Simulation summary

## AgNaO in P4/mmm, pressurized to 2.5 GPa
DFT (PBEsol) results
length of lattice vector a: 3.302 Å
unit-cell parameter c: 4.043 Å
mass density: 5.533 g cm⁻³
average nearest-neighbour interatomic distance: 2.126 Å

## KYF4 (potassium yttrium tetrafluoride) in R-3m
DFT (PBEsol) results
length of lattice vector a: 3.961 Å
unit-cell parameter c: 20.75 Å
mass density: 3.604 g cm⁻³
average nearest-neighbour interatomic distance: 2.287 Å
shortest Y–neighbor distance in the first coordination shell: 2.138 Å
maximum first-shell bond length around yttrium: 2.334 Å
observed: KYF4 (phase not stated): density 3.6 g/cm³

## Fe3CoNi8 in Pmmm, -1.2% isotropic strain within the (001) plane
DFT (PBEsol) results
length of lattice vector a: 3.432 Å
b lattice parameter: 3.471 Å
unit-cell parameter c: 10.56 Å
mass density: 9.189 g cm⁻³
average nearest-neighbour interatomic distance: 2.441 Å
shortest Co–neighbor distance in the first coordination shell: 2.441 Å

## SnPtS3Se, sheet, uniaxially strained by +1.5% along a shortest lattice vector
DFT (PBE) results
length of lattice vector a: 3.739 Å
b lattice parameter: 6.344 Å
average nearest-neighbour interatomic distance: 2.457 Å
thickness d from the bottommost to the topmost atom: 2.796 Å
shortest Se–neighbor distance in the first coordination shell: 2.522 Å
maximum first-shell bond length around selenium: 2.707 Å

## AgAu2In in F-43m
DFT (PBEsol) results
length of lattice vector a: 6.589 Å
mass density: 14.32 g cm⁻³
average nearest-neighbour interatomic distance: 2.853 Å

## ordered W0.25Mo0.75N in P-6m2, under uniaxial strain of +3% in the [1-100] direction
DFT-LDA results
length of lattice vector a: 2.884 Å
unit-cell parameter c: 11.21 Å
mass density: 11.06 g cm⁻³
average nearest-neighbour interatomic distance: 2.136 Å
shortest W–neighbor distance in the first coordination shell: 2.118 Å
maximum first-shell bond length around tungsten: 2.141 Å

## CuPt-ordered Ga2PAs in R3m, +0.75% biaxial strain in the (0001) plane
DFT (PBE) results
length of lattice vector a: 4.008 Å
unit-cell parameter c: 19.43 Å
mass density: 4.523 g cm⁻³
average nearest-neighbour interatomic distance: 2.418 Å
shortest P–neighbor distance in the first coordination shell: 2.386 Å
maximum first-shell bond length around phosphorus: 2.433 Å

## A-type yttrium oxide, +2% isotropic strain within the (11-20) plane
DFT (PBEsol) results
length of lattice vector a: 3.675 Å
unit-cell parameter c: 5.899 Å
mass density: 5.542 g cm⁻³
average nearest-neighbour interatomic distance: 2.260 Å
shortest Y–neighbor distance in the first coordination shell: 2.190 Å
maximum first-shell bond length around yttrium: 2.625 Å
observed: unstrained Y2O3 (cubic, Ia-3): density 5.03 g/cm³ (X-ray density)

## ordered Hf0.5Zr0.5 in P-6m2, +3% isotropic strain within the (0001) plane
DFT (PBEsol) results
length of lattice vector a: 3.263 Å
unit-cell parameter c: 4.952 Å
mass density: 9.811 g cm⁻³
average nearest-neighbour interatomic distance: 3.111 Å
shortest Zr–neighbor distance in the first coordination shell: 3.111 Å
maximum first-shell bond length around zirconium: 3.263 Å

## TlCrVO4 in Pmmn
PBE+U results
length of lattice vector a: 6.076 Å
b lattice parameter: 13.34 Å
unit-cell parameter c: 5.125 Å

## CsMnI3 (cesium manganese iodide) in P63/mmc, -1.2% isotropic strain within the (0001) plane
DFT (r2SCAN) results
length of lattice vector a: 8.184 Å
unit-cell parameter c: 6.968 Å
mass density: 4.671 g cm⁻³
average nearest-neighbour interatomic distance: 3.141 Å
shortest Cs–neighbor distance in the first coordination shell: 4.092 Å
maximum first-shell bond length around cesium: 4.232 Å
observed: unstrained CsMnI3 (P63/mmc): a = 8.19, c = 6.958 Å (diffraction)

## ordered In0.8Ga0.2P0.2Sb0.8 in Cm, -1% isotropic strain within the (010) plane
DFT (PBE) results
length of lattice vector a: 14.89 Å
b lattice parameter: 4.570 Å
unit-cell parameter c: 10.99 Å
mass density: 5.360 g cm⁻³
average nearest-neighbour interatomic distance: 2.676 Å
shortest Sb–neighbor distance in the first coordination shell: 2.668 Å

## SmOCl in P4/nmm
DFT (PBEsol) results
length of lattice vector a: 3.918 Å
unit-cell parameter c: 6.708 Å
mass density: 6.510 g cm⁻³
average nearest-neighbour interatomic distance: 2.540 Å
shortest Sm–neighbor distance in the first coordination shell: 2.282 Å
maximum first-shell bond length around samarium: 2.282 Å
observed: a = 3.982, c = 6.721 Å (diffraction)

## Mg2Zn4S3Se3 in P3m1
DFT (r2SCAN) results
length of lattice vector a: 3.959 Å
unit-cell parameter c: 19.59 Å
mass density: 4.016 g cm⁻³
average nearest-neighbour interatomic distance: 2.405 Å

## SrVSb2 in I4/mmm, +1% isotropic strain within the (110) plane
DFT (PBEsol) results
length of lattice vector a: 4.195 Å
unit-cell parameter c: 23.93 Å
mass density: 6.027 g cm⁻³
average nearest-neighbour interatomic distance: 2.920 Å
shortest Sb–neighbor distance in the first coordination shell: 2.721 Å
maximum first-shell bond length around antimony: 2.991 Å

## Ge2SbAuO5 in P3m1
rev-vdW-DF2 results
length of lattice vector a: 3.263 Å
unit-cell parameter c: 15.09 Å
mass density: 6.491 g cm⁻³
average nearest-neighbour interatomic distance: 2.059 Å

## AgIn in P-6m2, +4.5% isotropic strain within the (0001) plane
DFT (PBEsol) results
length of lattice vector a: 3.307 Å
unit-cell parameter c: 4.397 Å
mass density: 8.878 g cm⁻³
average nearest-neighbour interatomic distance: 2.912 Å
shortest In–neighbor distance in the first coordination shell: 2.912 Å
maximum first-shell bond length around indium: 3.307 Å

## Zn3InAlO6 in R3m
DFT (PBEsol) results
length of lattice vector a: 3.253 Å
unit-cell parameter c: 41.37 Å
mass density: 5.700 g cm⁻³
average nearest-neighbour interatomic distance: 1.953 Å
shortest Zn–neighbor distance in the first coordination shell: 1.955 Å
maximum first-shell bond length around zinc: 1.987 Å

## BiRuO3 in R3c, +2.4% uniaxial strain along [0001]
DFT (r2SCAN) results
length of lattice vector a: 5.719 Å
unit-cell parameter c: 13.04 Å
mass density: 9.663 g cm⁻³
average nearest-neighbour interatomic distance: 2.118 Å
shortest O–neighbor distance in the first coordination shell: 2.055 Å
maximum first-shell bond length around oxygen: 2.066 Å

## InCu7O4 in P2/m
DFT (PBEsol) results
length of lattice vector a: 4.292 Å
mass density: 6.240 g cm⁻³
average nearest-neighbour interatomic distance: 1.889 Å
lattice angle β of the conventional cell: 100.8 degrees
shortest O–neighbor distance in the first coordination shell: 1.829 Å
maximum first-shell bond length around oxygen: 1.862 Å

## beta-MnAu, -3% isotropic strain within the (111) plane
DFT (PBE) results
length of lattice vector a: 3.165 Å
mass density: 13.21 g cm⁻³
average nearest-neighbour interatomic distance: 2.709 Å
shortest Mn–neighbor distance in the first coordination shell: 2.709 Å
maximum first-shell bond length around manganese: 2.837 Å
strain along the (111) plane normal: 2.212 %
observed: unstrained MnAu (β, CsCl type, Pm-3m): a = 3.255 Å

## RbLuAsI in R3m, pressurized to 4 GPa
DFT (PBEsol) results
length of lattice vector a: 4.124 Å
unit-cell parameter c: 24.10 Å
mass density: 6.488 g cm⁻³
average nearest-neighbour interatomic distance: 2.933 Å

## Ca3MgF8 in Cmmm, -3% isotropic strain within the (010) plane
DFT (PBE) results
length of lattice vector a: 7.332 Å
b lattice parameter: 10.96 Å
unit-cell parameter c: 3.728 Å
mass density: 3.287 g cm⁻³
average nearest-neighbour interatomic distance: 2.236 Å
shortest Mg–neighbor distance in the first coordination shell: 2.176 Å

## NbVN2 in Pmm2
DFT (PBE) results
length of lattice vector a: 2.776 Å
b lattice parameter: 2.867 Å
unit-cell parameter c: 4.940 Å
mass density: 7.258 g cm⁻³
average nearest-neighbour interatomic distance: 2.136 Å

## Si4GeC3 in P-43m
DFT (PBEsol) results
length of lattice vector a: 4.664 Å
mass density: 3.616 g cm⁻³
average nearest-neighbour interatomic distance: 1.995 Å
shortest Si–neighbor distance in the first coordination shell: 1.964 Å
maximum first-shell bond length around silicon: 2.211 Å

## Zn8S7Te in P3m1, -1.2% uniaxial strain along [11-20]
DFT (PBEsol) results
length of lattice vector a: 3.853 Å
unit-cell parameter c: 25.28 Å
mass density: 4.510 g cm⁻³
average nearest-neighbour interatomic distance: 2.333 Å
shortest Zn–neighbor distance in the first coordination shell: 2.288 Å
maximum first-shell bond length around zinc: 2.612 Å

## Mn2IrCu in Pmmm, under uniaxial strain of +1.2% in the [100] direction
DFT (PBE) results
length of lattice vector a: 2.757 Å
b lattice parameter: 3.643 Å
unit-cell parameter c: 5.258 Å
mass density: 11.50 g cm⁻³
average nearest-neighbour interatomic distance: 2.603 Å
shortest Mn–neighbor distance in the first coordination shell: 2.580 Å

## Ti3Nb3Al2C4 in P3m1, +0.5% isotropic strain within the (0001) plane
DFT (PBEsol) results
length of lattice vector a: 3.091 Å
unit-cell parameter c: 18.58 Å
mass density: 5.662 g cm⁻³
average nearest-neighbour interatomic distance: 2.255 Å
shortest Nb–neighbor distance in the first coordination shell: 2.138 Å
maximum first-shell bond length around niobium: 2.145 Å

## ordered Sr0.5Ca0.5TiO3 in P4/mmm
DFT (PBE) results
length of lattice vector a: 5.536 Å
unit-cell parameter c: 3.912 Å
mass density: 4.424 g cm⁻³
average nearest-neighbour interatomic distance: 2.118 Å

## GeSn5N8 in F-43m
DFT (r2SCAN) results
length of lattice vector a: 8.918 Å
mass density: 7.289 g cm⁻³
average nearest-neighbour interatomic distance: 2.056 Å
shortest Ge–neighbor distance in the first coordination shell: 1.969 Å
maximum first-shell bond length around germanium: 1.969 Å

## Al3B3N4P2 in Cm
DFT-LDA results
length of lattice vector a: 13.13 Å
b lattice parameter: 2.800 Å
unit-cell parameter c: 8.608 Å
mass density: 2.718 g cm⁻³
average nearest-neighbour interatomic distance: 1.640 Å
lattice angle β of the conventional cell: 116.8 degrees

## AlBN2 in Pmma, at 3 GPa
rev-vdW-DF2 results
length of lattice vector a: 6.272 Å
b lattice parameter: 2.735 Å
unit-cell parameter c: 5.011 Å
mass density: 2.543 g cm⁻³
average nearest-neighbour interatomic distance: 1.538 Å
shortest N–neighbor distance in the first coordination shell: 1.435 Å